BLYP run on BaPt₄Si₄ [I4/m, #87] finished: electronic density of states near the Fermi level (within about 0.2 eV) = 0.276 states/eV per atom
r2SCAN+rVV10 run on MgTiO₃ (magnesium titanate) [P-1, #2], (100) surface, 15.1 Å film finished: electron affinity (EA) = 1.85 eV
DD-r2SCANH run on antifluorite magnesium germanide [Fm-3m, #225], substitutional beryllium impurity at the magnesium site (Be_{Mg}), 1 in 32 finished: calculated largest Eg near the Fermi energy = 0.659 eV, calculated HOMO-LUMO gap = 0.659 eV; vs lab value: undoped Mg2Ge (Fm-3m): band gap 0.54 eV (polycrystal)
PBEsol+D3(BJ) run on HgSe₂Zn, (100) thin film, about 11 Å thick ({10-10} on the underlying hexagonal axes) finished: electron affinity (EA) = 4.32 eV
HSE12s run on CoPt₂Rh₁₂ [I4/m, #87] finished: calculated energy gap = 0.00 eV
PBEsol run on C₂N₅Ti₄V₃ [P-1, #2], neutral titanium vacancy defect (Va_{Ti}) (site 1 of 2), 28-atom cell, from the pure elements finished: defect formation energy = 4.09 eV
r2SCAN+SOC run on CGa₂La₂Ru₂(010) slab [C2/m, #12], 10.6 Å film (remark: doubtful: it includes the strain energy of another functional's geometry) finished: E_surf = 1.67 J m-2
r2SCAN run on Ba2YS3, (10-10) film, about 14 Å thick (on the ordered crystal's own axes), with Ca for the outermost Ba finished: WF = 3.37 eV
HISS run on Al₅As₆In₂Sb [R3m, #160] (remark: doubtful) finished: calculated largest Eg near the Fermi energy = 0.697 eV
PBEsol run on A15 V3Sn [Pm-3n], Ir substituting for V, 1 in 24 finished: electronic density of states near the Fermi level (within about 0.4 eV) = 1.176 states/eV per atom
PET-MAD-S 1.6 (machine-learned potential) run on eta-AuSn4 [Ccce], (001) surface, 9.8 Å film finished: E_surf = 0.44 J m-2
PET-OMat-S (machine-learned potential) run on CuHg3Co4S8 [R-3m] (remark: doubtful: the cell and its end members may not have kept one structure) finished: excess enthalpy over a mechanical mixture of R-3m HgCoS₂ and R-3m CuCoS₂ = 21.41 meV/atom
HISS run on Lu2Ni2In [P4/mbm], Hg substituting for In, 1 in 6 finished: electronic density of states near the Fermi level (within about 0.4 eV) = 0.395 states/eV per atom
PBEsol run on Ni₁₃V₂(010) slab [P-1, #2], 11.4 Å film finished: WF = 4.71 eV
TM run on Ge3Te4, (001) film, about 12 Å thick finished: electronic density of states near the Fermi level (within about 0.2 eV) = 0.336 states/eV per atom
r2SCAN+D3(BJ)-ATM+SOC run on Al₈Mo₂Nb(100) slab [C2/m, #12], 4.5 Å film finished: WF = 4.13 eV
HISS run on Nb₄Si₃W(101) slab [I4/mcm, #140], 6.7 Å film (remark: doubtful: it includes the strain energy of another functional's geometry) finished: E_surf = 2.62 J m-2
LDA run on GaPdSc(001) slab [Pnma, #62], 11.2 Å film finished: WF = 4.49 eV
PBEsol run on Ba₃Ge₄Zn₂, (110) thin film, about 8 Å thick (on the ordered crystal's own axes), with Hg for the outermost Zn finished: ⟨dNN⟩ = 2.744 Å, thickness t measured between outermost atomic centres = 6.862 Å, distance from a substituted site to the nearest host atom in the film = 2.552 Å
r2SCAN run on Rb2VCl3F [Immm], (100) surface, 6.3 Å film (remark: not the ground state) finished: max. atomic spin moment ms = 2.344 μ_B
r2SCAN run on CoRuTaZn [F-43m, #216], neutral tantalum-on-cobalt antisite (Ta_{Co}), 32-atom cell, from the pure elements finished: defect formation energy = 2.04 eV
LDA run on AgCa₂ [P-62m, #189] finished: electronic density of states near the Fermi level (within about 0.4 eV) = 0.746 states/eV per atom
r2SCAN run on Mg6YTi [P4/mmm], neutral Ti vacancy, 32-atom cell, from the pure elements finished: defect formation energy = 0.63 eV
r2SCANh run on BiIrO₈Sc₂ [Cmmm, #65], neutral oxygen vacancy defect (Vac_{O}) (next to 1 Bi, 1 Ir and 1 Sc), 24-atom cell (remark: not the ground state; doubtful) finished: calculated largest Eg near the Fermi energy = 1.318 eV